Simulation summary

## Br$_2$GeIRb in P4/mmm, no. 123
PET-OMAD-S (machine-learned potential) results
shear modulus (VRH average): 12.28 GPa
VRH Young's modulus: 31.35 GPa
elastic constant C$_{11}$: 53.95 GPa
elastic constant C$_{12}$: 9.97 GPa
elastic constant C$_{13}$: 7.45 GPa
elastic constant C$_{33}$: 52.53 GPa

## C$_5$GeSi$_6$ in P31m, no. 157, uniaxial strain ∥ [11$\bar{2}$0]: -1.5%
GGA-PBE results
mean atomic volume: 11.8 A^3/atom

## I$_2$Pb, 2D slab, biaxial in-plane strain ε = +2%
TPSS results
wavenumber of the lowest-lying optical phonon at the Brillouin zone centre (negative if imaginary): 54.01 1/cm

## Sn3Si5C4Ge4 in P3m1, at 2.5 GPa
r²SCAN results
computed energy gap: 0.00 eV

## O$_3$ScY in P3m1, no. 156
SevenNet-0 (machine-learned potential) results
mean atomic volume: 12.7 A^3/atom

## MoS$_4$Zr, 2D slab, biaxial in-plane strain ε = +1.2%
GFN1-xTB (tight binding) results
strain energy per atom: 3.098 meV atom⁻¹
mean in-plane stress (σ$_{xx}$ + σ$_{yy}$)/2 (negative in compression): 1.146 N/m

## O$_4$SiZr in F$\bar{4}$3m, no. 216
WC results
mean atomic volume: 23.4 A^3/atom
experimental value: O4SiZr (I41/amd): volume = 10.88 Å³/atom (diffraction)

## B$_2$In$_2$P$_3$Sb in Amm2, no. 38
GGA-PBEsol results
computed energy gap: 0.00 eV